Calculated properties

According to DFT-PBEsol, Mg5S4Te in I-4m2 (remark: without LO-TO splitting) has a highest zone-center phonon frequency of 380 cm-1. At the DFT (r2SCAN) level, InGaAlN3 in P3m1 (-2% biaxial strain in the (11-20) plane) (remark: without LO-TO splitting) shows a highest zone-center phonon frequency of 795 cm-1. According to DFT-PBEsol, HfNbSi2C4 in P3m1 (remark: without LO-TO splitting) has a highest zone-center phonon frequency of 803 cm-1. At the DFT-PBEsol level, AlGa$_2$PBi$_2$ in I-4m2 (remark: without LO-TO splitting) shows a highest zone-center phonon frequency of 322 cm-1. At the hybrid DFT (HSE06) level, BaMgPd$_2$Zn$_2$ in P-3m1 (biaxially strained by +0.5% in the (11-20) plane) (remark: without LO-TO splitting) shows a highest zone-center phonon frequency of 233 cm-1. At the PET-OMAD-S (machine-learned potential) level, Ti$_3$Mn in Immm (P = 4.5 GPa) (remark: without LO-TO splitting) shows a highest zone-center phonon frequency of 302 cm-1. At the DFT-PBEsol level, Be$_2$Zn$_3$SSe$_4$ in R3m (remark: without LO-TO splitting) shows a highest zone-center phonon frequency of 546 cm-1. At the DFT (r2SCAN) level, chalcopyrite zinc germanium phosphide in I-42d (+1% (110) biaxial strain, out-of-plane dimension fixed) (remark: without LO-TO splitting) shows a highest zone-center phonon frequency of 383 cm-1. As measured, unstrained ZnGeP2 (I-42d) has a highest zone-centre phonon of 399 cm⁻¹ (optical phonon spectroscopy).